Calculations on a Cs2NF(100) slab in Imm2 (7.4 Å thick layer) with r2SCAN meta-GGA yield a calculated band gap E_g of 0.96 eV. Experimentally, BN (hexagonal (layered), P63/mmc) has a smallest direct gap of 6.42 eV (film, 300 K, photocurrent excitation spectroscopy). With HSE06@PBE, we obtain for a two-dimensional crystal of BN in Fmm2 (4 monolayers) a calculated direct band gap of 5.436 eV. Calculations on a neutral As-on-In antisite in InAlBAs3 in P3m1 (24-atom cell) with PBE+D3 yield a D(E) averaged from about 0.4 eV below to about 0.4 eV above E_F of 0.128 states/eV per atom. With DFT (PBEsol), we obtain for SrSbP in P4/nmm a calculated band gap E_g of 0.00 eV. Calculations on a TiGeSi(110) slab in Fdd2 (4.2 Å thick layer) with DFT-LDA yield a work function of 4.72 eV. With DFT (PBEsol), we obtain for Zn substituting for Fe in FeCoNi in I4mm (20% Zn) a lattice parameter a of 2.460 Å, a unit-cell edge length c of 10.65 Å, an average bond length at the dopant site (12 nearest neighbors) of 2.510 Å and a relative change in volume per atom of 0.701 %. Calculations on a neutral missing Cu atom in Cu2ScN2I in P-6m2 (relative to the pure elements, supercell of 24 atoms) with PET-MAD-S 1.6 (machine-learned potential) yield a defect formation energy of 0.95 eV. Calculations on Ru2P in Fm-3m with r2SCAN meta-GGA yield a D(E) averaged from about 0.2 eV below to about 0.2 eV above E_F of 1.233 states/eV per atom and a mean Fermi velocity ⟨v_F⟩ of 4.932 10⁵ m/s. Experimentally, bulk CdO (rocksalt, Fm-3m) has a smallest direct gap of 2.35 eV (direct optical gap). With HSE06 hybrid DFT, we obtain for a zinc-blende CdO(110) slab (10.8 Å thick layer) a calculated direct band gap of 1.497 eV. Calculations on a neutral native N interstitial in Al5GaN3As3 in P3m1 (relative to the pure elements, supercell of 48 atoms) with PBE+D4 (remark: doubtful: it includes the strain energy of another functional's geometry) yield a defect formation energy of 1.94 eV. With DFT (PBE), we obtain for a neutral Bi-on-Fe antisite in BiFeO2S in P4mm (30-atom cell, from the pure elements) a defect formation energy of 1.61 eV. With r2SCAN meta-GGA, we obtain for the (11-20) surface of MgZnO2 in R-3m (4.5 Å film) a mean NN distance of 2.045 Å, a slab thickness between the outermost nuclei of 2.912 Å and a separation of the closest pair of atoms of 2.004 Å. With rVV10, we obtain for a two-dimensional crystal of PtSnSe4 in P2/m (1L) a cleavage energy of 0.46 J m-2. With PBE+D2, we obtain for a Ti3O2(10-11) slab in R-3c (8.4 Å thick layer) a work function of 2.89 eV. Calculations on a Pb3Ba(0001) slab in R-3m (14.2 Å thick layer) with PET-MAD-S 1.6 (machine-learned potential) yield a γ_surf of 0.34 J m-2. With HSE06@PBE, we obtain for the (010) surface of CsGeBr2Cl in Cm (16.0 Å film) an electron affinity χ of 2.99 eV.